Computed values

Bi$_3$Sb$_3$WO$_{12}$ in R3, no. 146 by PBEsol → calculated band gap 2.12 eV
Ga$_2$InPSb$_2$ in I$\bar{4}$m2, no. 119 by r2SCAN (remark: without LO-TO splitting) → maximum zone-center phonon frequency (no LO-TO splitting) 312 cm-1
Ta-W-Ru-Ag compound TaWRu$_4$Ag$_2$ in C2/m, no. 12, on the lattice of TaWRu4Ir2 by PBEsol → electronic DOS in a window of about ±0.2 eV centered on the Fermi energy 0.715 states/eV per atom
sodium lithium vanadium oxide (NaLi$_2$V$_3$O$_6$) in Cm, no. 8 by r2SCAN+rVV10 → m$_h$* (harmonic average over directions) 1.003 m₀
Ba$_4$AsSbBr$_2$ in P2/m, no. 10 by PET-MAD-S 1.6 (machine-learned potential) → volume per atom 40.8 Å3/atom
cadmium tin zinc telluride (CdSnZn$_2$Te$_4$) in C2/m, no. 12 by HSE06 → volume per atom 26.5 Å3/atom
tetradymite-type Hf2PTe2 in R-3m by HSE06+D3(BJ) (remark: without LO-TO splitting) → maximum zone-center phonon frequency (no LO-TO splitting) 369 cm-1
Pd-Ga compound Pd$_7$Ga in Fm$\bar{3}$m, no. 225, on the lattice of Pd7Sn by r2SCAN+SOC → calculated band gap 0.00 eV
cesium silver rhodium chloride (Cs$_2$AgRhCl$_6$) in Fm$\bar{3}$m, no. 225 by PET-OMat-S (machine-learned potential) → G$_H$ 8.76 GPa, Hill Young's modulus E$_H$ 23.75 GPa, elastic stiffness c11 34.15 GPa, elastic stiffness c12 24.19 GPa, elastic stiffness c44 12.77 GPa, Poisson's ratio (Voigt–Reuss–Hill average) 0.356
InSbS$_3$ in Pmn2$_1$, no. 31, on the lattice of BiSbS3 by r2SCAN+D3(BJ) (remark: doubtful: a control may not isolate what it is meant to, or may not be quite as described; without LO-TO splitting) → maximum zone-center phonon frequency (no LO-TO splitting) 353 cm-1
L10 PdAg, 1 + 1 superlattice by PBEsol → electronic DOS in a window of about ±0.4 eV centered on the Fermi energy 0.615 states/eV per atom, direction-averaged ω$_p$ 6.884 eV, basal-plane Drude plasma energy ħω_p 7.088 eV, unscreened plasma frequency along c 6.459 eV, direction-averaged ρλ 9.087 10⁻¹⁶ Ω m², ρλ figure of merit for basal-plane transport 8.202 10⁻¹⁶ Ω m²
EuPtAgGe2 in I-4m2 by PBEsol (remark: not the ground state) → density 10.34 g/cm³, average nearest-neighbour interatomic distance 2.663 angstrom, a-axis length 4.327 angstrom, c-axis length 10.30 angstrom, mean bond length between the Eu site and its 16 nearest neighbours 3.330 angstrom
yttrium scandium oxide (YScO$_2$) in R$\bar{3}$m, no. 166, at 12 GPa by SevenNet-0 (machine-learned potential) → volume per atom 15.3 Å3/atom
Sc-Pd-In-Ga compound ScPd$_2$InGa$_2$ in P$\bar{3}$m1, no. 164 by PET-OMat-S (machine-learned potential) → volume per atom 17.9 Å3/atom
InAl2P2As in Cm, on the lattice of InAl2P2Sb by HSE06 → calculated direct band gap 2.055 eV
zinc blende HgS by PBEsol → volume per atom 25.5 Å3/atom [lab value: volume = 25.05 Å³/atom (diffraction)]